Simulation summary

When AlGa₂P₂As (P3m1) is calculated with PET-OMat-S (machine-learned potential), the bulk elastic modulus is 72 GPa.
We ran PW91 on AlInSb₂ (R3m) ((0001)-plane biaxial strain: +1.5%) and found that its E_strain is 3.621 meV/atom and its mean in-plane stress σ_∥ (positive = tensile) is 1.349 GPa.
When Cd₄SeSTe₂ (Pm) is calculated with PET-OMat-S (machine-learned potential), the Hill-averaged shear modulus G_H is 13.68 GPa, the Hill-averaged Young's modulus is 36.85 GPa, the Voigt-Reuss-Hill Poisson ratio ν_VRH is 0.347, the aggregate compressional wave velocity V_P is 3.321 km s⁻¹, the shear sound speed (polycrystalline) is 1.609 km s⁻¹ and the θ_D from elastic constants is 169.5 K.
When ZrY₂PbO₆ (I-42m) is calculated with DFT-PBE, the reciprocal of the direction-averaged inverse hole effective mass is 1.578 m_e.
We ran DFT-PBEsol on face-centered cubic W and found that its cell volume per atom is 16.0 Å^3/atom. In the lab, W (Im-3m) shows a volume of 15.85 Å³/atom (298 K, diffraction).
When Sn₂CdMgO₄ (P3m1) is calculated with SCAN, the density of states within about 0.4 eV of the Fermi energy is 0.165 states/eV per atom.
When AlInCu₂O₄ (C2/m) is calculated with DFT-PBEsol, the cell volume per atom is 11.8 Å^3/atom.
We ran DFT-PBE on Al₃In₂N₅ (R-3m) ((0001)-plane biaxial strain: +1.2%) and found that its a is 3.094 Å, its lattice constant c is 37.85 Å, its volumetric mass density is 6.043 g/cc, its avg. NN distance r_NN is 2.146 Å, its smallest first-neighbour distance of nitrogen is 2.100 Å and its distance from nitrogen to the furthest atom in its first coordination sphere is 2.311 Å.
We ran DFT-r2SCAN on TaAlBa₂O₆ (P4/mmm) (remark: doubtful) and found that its reciprocal of the direction-averaged inverse hole effective mass is 1.458 m_e.
When Co (Fm-3m) is calculated with DFT-PBE, the single-crystal elastic constant C12 is 170.1 GPa, the single-crystal elastic constant C44 is 142.8 GPa and the maximum local spin moment is 1.684 μB. As measured, it has a C12 of 160 GPa (298 K) and a C44 of 92 GPa (298 K). As measured, Co (cubic close-packed (fcc), nanocrystalline, Fm-3m) has an ordered moment of 1.8 μB (film, 21.6 nm, for Co, 300 K, SQUID magnetometry).
We ran DFT-PBEsol on ZrGeSi₂O₈ (C2) and found that its formation energy is -2.64 eV per atom.
When Fe2Co3Pt3 (R-3m) is calculated with EAM (force field), the softest optical mode frequency at q = 0 (negative if unstable) is 84.03 cm⁻¹.
When NbCrCN (P4/mmm) is calculated with DFT-PBE (remark: not the ground state), the net magnetic moment μ is 0.63 μ_B/atom.
When In₄SbAlN₆ (P3m1) (at the lattice parameters of In₄GaAlN₆) is calculated with DFT-r2SCAN, the density of states within about 0.4 eV of the Fermi energy is 0.151 states/eV per atom.
We ran DFT (LDA) on C15 TaV2 (Fd-3m) and found that its cell volume per atom is 14.3 Å^3/atom. As measured, TaV2 (Fd-3m) has a volume of 15.29 Å³/atom (diffraction).
When Bi (Pmma) (starting from the Pmma phase) is calculated with DFT-PBEsol, the a is 6.342 Å, the unit cell dimension b is 3.221 Å, the lattice constant c is 3.255 Å, the volumetric mass density is 10.44 g/cc, the avg. NN distance r_NN is 3.216 Å and the shortest interatomic distance involving Bi is 3.216 Å. When Bi (trigonal, R-3m) is measured, the density is 9.75 g/cm³ (298 K).
We ran DFT-PBE on Nb5MoC3N3 (P3m1) (+1.5% biaxial strain in the (0001) plane) and found that its density of states within about 0.4 eV of the Fermi energy is 0.471 states/eV per atom, its E_strain is 9.231 meV/atom and its mean in-plane stress σ_∥ (positive = tensile) is 8.964 GPa.
We ran DFT-PBE on a sheet of C (+1.5% uniaxial strain along a shortest lattice vector) and found that its E_strain is 5.306 meV/atom and its 2D uniaxial stress σ (positive in tension) is 4.976 N/m.
We ran DFT-PBE on YLuO3 (P3m1) (+2% biaxial strain in the (11-20) plane, other dimensions held) and found that its avg. NN distance r_NN is 2.266 Å, its smallest first-neighbour distance of oxygen is 2.170 Å and its distance from oxygen to the furthest atom in its first coordination sphere is 2.665 Å.
We ran DFT-PBE on B2 AlRu (uniaxial strain ∥ [110]: +2.4%) and found that its density of states within about 0.2 eV of the Fermi energy is 0.813 states/eV per atom, its average v_F is 5.396 10⁵ m/s, its E_strain is 6.728 meV/atom and its σ (uniaxial, tension positive) is 6.507 GPa.
We ran CHGNet 0.3.0 (machine-learned potential) on Sn₅S₂Se₃ (R-3m) (uniaxial strain ∥ [100]: -2%) and found that its cell volume per atom is 26.6 Å^3/atom.
We ran DFT-PBE on RuSc₂LaO₆ (R3) (remark: doubtful: it includes the strain energy of another functional's geometry) and found that its formation energy is -2.67 eV per atom.
We ran DFT (LDA) on 2H-InAs and found that its cell volume per atom is 27.2 Å^3/atom. In experiments on InAs (F-43m), the volume is 27.79 Å³/atom (diffraction).
When PtNi2GeSi2 (Pmm2) (at 4 GPa) is calculated with DFT-PBEsol, the cell volume per atom is 12.6 Å^3/atom.